Simulation summary

- YZrFe2Co2 (Imm2): PBEsol density of states N(E) averaged over approximately E_F ± 0.2 eV 0.931 states/eV per atom, degree of spin polarisation around E_F -43.27 %, largest local magnetic moment (spin contribution) 2.013 Bohr magnetons
- CoVSe4 (Cmmm): LDA density of states N(E) averaged over approximately E_F ± 0.2 eV 0.801 states/eV per atom
- tetragonal O5Ta2 (I4/mmm, no. 139): LDA cell volume per atom 18.5 Å3/atom [lab value: O5Ta2 (Pmmm): volume = 12.73 Å³/atom (diffraction)]
- NaBr2F (P4/mmm): PET-MAD-S 1.6 (machine-learned potential) heat of formation -1.41 eV per atom
- fluorite O2Ti (Fm-3m, no. 225): MACE-MPA-0 (machine-learned potential) energy per atom referenced to the P21/c structure 192.1 meV atom⁻¹
- orthorhombic ordered In0.25Ga0.5Al0.25P (Amm2, no. 38): GFN1-xTB (tight binding) cell volume per atom 22.9 Å3/atom
- Li2CdSiTe4 (I-4): PET-OMAD-S (machine-learned potential) frequency of the lowest Γ-point optical mode (negative values denote imaginary frequencies) 38.98 1/cm
- monoclinic ordered W0.75Mo0.25Si2 (C2/m, no. 12): PBEsol heat of formation -0.48 eV per atom